Simulation summary

TiSi2C3 (I-4m2), +0.5% biaxial strain in the (001) plane by DFT (PBEsol) => volume 11 Å³/atom
zinc-blende GaP by DFT (PBEsol) => volume 20 Å³/atom; vs observed: volume 20.24 Å³/atom (diffraction)
ZrNb3C4 (Pmmm) by DFT (PBEsol) => volume 11 Å³/atom
rock-salt CTa by SevenNet-l3i5 (machine-learned potential) => volume 11 Å³/atom; vs observed: volume 11.04 Å³/atom (diffraction)
cubic CNb by DFT (PBE) => volume 11 Å³/atom; vs observed: volume 11.16 Å³/atom (diffraction)
B1 FNa, at a pressure of 6 GPa by r²SCAN+rVV10 => volume 11 Å³/atom; vs observed: FNa (Fm-3m) at ambient pressure: volume 12.44 Å³/atom (303 K, diffraction)
CsCl-type AlRu by DFT (PBEsol) => volume 13 Å³/atom; vs observed: volume 13.39 Å³/atom (diffraction)
AsAuBa (P-6m2) by DFT (PBEsol) => volume 27 Å³/atom